{"formula": "InVCl3", "sg": "R-3", "xc": "r²SCAN+rVV10", "net magnetization [μ_B/atom]": 0.00}
{"formula": "hexagonal Mg3BN3", "measured": "volume = 12.46 Å³/atom (diffraction)", "xc": "r²SCANh", "mean atomic volume [Å³/atom]": 12.3}
{"formula": "BaP8", "sg": "P-1", "xc": "r²SCAN+rVV10", "net magnetization [μ_B/atom]": 0.00}
{"formula": "Y3Mg2Os", "sg": "P4/mmm", "xc": "r²SCAN", "mean atomic volume [Å³/atom]": 25.4}
{"formula": "Y3SiN2", "sg": "P63/mmc", "case": "(21-30) surface", "xc": "r²SCAN+rVV10", "work function [eV]": 2.58}
{"formula": "Au2MgO4 (001)", "sg": "I4_1/amd, no. 141", "xc": "r²SCAN+U+rVV10", "remark": "may be polar", "surface formation energy [J/m²]": 1.12}
{"formula": "Cu4Ge (121)", "sg": "I4/m, no. 87", "xc": "the study of adsorption in HSE06+D4 (starting from r²SCAN's structures)", "energy of adsorption of COOH from the D4-corrected HSE06 hybrid functional [eV]": -0.44, "COOH adsorption energy minus HCOO adsorption energy using HSE06 with Grimme's D4 dispersion correction [eV]": 0.83, "energy of adsorption of HCOO from the D4-corrected HSE06 hybrid functional [eV]": -1.27}
{"formula": "In5Mn2Hf4", "sg": "Pbam, no. 55", "xc": "r²SCAN", "mass density [g cm⁻³]": 10.34, "ΔE vs. competing phases [meV per atom]": 88, "cohesive energy of the solid [eV atom⁻¹]": 4.14, "density of states at the Fermi level [per eV per atom]": 0.51}
{"formula": "Li4TaO5", "sg": "I4/m", "xc": "GGA-PBEsol", "mean atomic volume [Å³/atom]": 8.9}
{"formula": "Ni2Ho2Si", "sg": "C2/c, no. 15", "xc": "r²SCAN", "remark": "4f moments left out", "net magnetization [μ_B/atom]": 0.00}
{"formula": "BiScTe3", "sg": "R3m", "xc": "r²SCAN", "formation energy from the elements [eV atom⁻¹]": -0.83}
{"formula": "In4YCa3 (104)", "sg": "P4/mmm, no. 123", "xc": "r²SCAN", "surface formation energy [J/m²]": 0.76}